Computed values

Formula; Symmetry; System; Method; Remark; Result; measured
scandium iron oxide (ScFeO3); R32; -; PBE; not the ground state; "largest spin moment on one atom 4.017 μB; hole mass (harmonic mean over directions) 1.606 m_e"; ScFeO3 (R3c): ordered moment = 3.71 μB (for Fe, 5 K, neutron powder diffraction)
sodium chromium sulfide (NaCrS2); P-3m1; (11-20) surface, film 3.5 angstroms in thickness; LDA; -; largest spin moment on one atom 2.770 μB; -
rutile NiF2; P42/mnm; -; PBEsol+U; -; largest spin moment on one atom 1.776 μB; ordered moment = 2 μB (rutile, for Ni)
lithium gallium aluminum oxide (Li2GaAlO4); C2221; Ti(Al), 25% Ti-doped; PBE; -; largest spin moment on one atom 0.582 μB; -
DyNiSb; F-43m; -; r²SCAN; -; largest spin moment on one atom 4.809 μB; -
HfVS4; Pc; -; PBEsol+U; -; largest spin moment on one atom 1.578 μB; -
Cs2RbTaO8; I-42m; As substituting for O (7-fold site), 1 in 16; LDA; doubtful; largest spin moment on one atom 0.128 μB; -
Rb2PbCl6; Fm-3m; Ga substituting for Pb, 1 in 4; r²SCAN; doubtful: the cell's symmetry or starting geometry may have kept it from a lower structure; largest spin moment on one atom 0.111 μB; -
vacancy-ordered double perovskite Rb2PtCl6; -; neutral V(Rb), 36 atoms per supercell; PBEsol; -; largest spin moment on one atom 0.099 μB; -
spinel Sn3N4; Fd-3m; neutral V(Sn) (4-fold site), 28 atoms per supercell; r²SCAN; doubtful; largest spin moment on one atom 0.584 μB; -
B2 FeCo; -; -; PBE; -; "largest spin moment on one atom 2.774 μB; energy of mixing from Fe and Co in the Im-3m structure -106.5 meV/atom"; ordered moment = 3.05 μB (ordered CsCl type, for Fe, approximate)
nickel oxide (NiO); R-3m; -; PBE; -; largest spin moment on one atom 1.404 μB; ordered moment = 2 μB (rhombohedral, for Ni, neutron diffraction)